| Compound | Space group | Case | Theory | Result | measured |
|---|---|---|---|---|---|
| ordered Sn0.5Si0.5S2 | I-4 | - | r2SCAN | shear modulus 14 GPa; Young's modulus 34 GPa | - |
| Tb5TlTe4 | I4/m | - | r2SCAN | volume 29.7 Å³/atom | - |
| Ta4SiC2 | P63/mmc | - | r2SCAN | bulk modulus 254 GPa | - |
| Ti2Ca2BaO7 | I4/mmm | (110) face | r2SCAN | surface energy 1.08 J/m2 | - |
| Pt2Ni3Fe3 | Fmmm | - | r2SCAN | bulk modulus 211 GPa | - |
| Bi16HfO19(SO3)7 | P1 | (1-10) surface | r2SCAN | surface energy 0.50 J/m2 | - |
| B2 RhSc | Pm-3m | - | r2SCAN | mean energy of a set of vacancies 1.91 eV | - |
| Ag2SiF6 | P-3m1 | - | r²SCAN+rVV10 | formation energy -2.49 eV/atom | - |
| erniggliite (SnTl2As2S6) | - | - | HSE06 | theoretical band gap 1.67 eV | optical gap = 1.68 eV (at an unstated temperature, by diffuse reflectance) |
| SnPbTeSe | R3m | (11-20) face | r²SCAN+rVV10 | surface energy 0.44 J/m2 | - |
| V2SiC | P63/mmc | neutral Si-site vacancy | r²SCAN with the RPA's correction | energy of a vacancy of Si with the RPA's correction 1.15 eV | - |
| post-perovskite MgGeO3 | Cmcm | interstitial Na | r²SCAN, against HSE06's band edges | defect's donor level, below the conduction-band bottom 0.26 eV; defect's deepest level, from the nearer band edge 0.26 eV | - |
| UCsO3F | P21/m | - | r2SCAN | density 6.34 g/cm³; energy above competing phases 26 meV/atom; cohesive energy 5.77 eV/atom | - |
| TaPd12In3 | P4/mmm | (001) surface | BEEF-vdW, on RPBE's structures | adsorption energy of H by BEEF-vdW -0.08 eV; adsorption energy of O by BEEF-vdW 1.12 eV; adsorption energy of H less that of O by BEEF-vdW -1.19 eV | - |
| ScZnRbTe3 | Cmcm | - | HSE06 | theoretical band gap 1.73 eV | - |
| petzite AuAg3Te2 | - | neutral Ag-site vacancy | r²SCAN+rVV10 | change of the net moment by a vacancy 0.00 μB | - |
| ZrBaTeO6 | P-31c | - | r²SCAN+rVV10 | volume 16.0 Å³/atom | - |
| W5Mo4 | I4/mmm | (631) surface | r2SCAN | work function 4.17 eV | - |
| BaAg2GeTe4 | I222 | - | r2SCAN | magnetic moment 0.00 μB/atom | - |
| ZnAl2O4 spinel | Fd-3m | - | DD-RSH-CAM with spin-orbit coupling | theoretical excess of the least direct gap over the band gap by DD-RSH-CAM 0.00 eV | - |
| NbZrB2 | Amm2 | - | r2SCAN | volume 12.5 Å³/atom | - |
| Nb2TiO7 | Cm | - | HSE06 | formation energy -2.88 eV/atom | - |
| AgLaSrS3 | Pnma | - | HSE06 | theoretical band gap 3.10 eV | - |
| Zn2PN3 | Cmc21 | - | a hybrid's calculation of manganese's light (HSE06 ΔSCF on r²SCAN+U's structure, scaled to measurement) | energy of Mn²⁺'s emission 1.874 eV | - |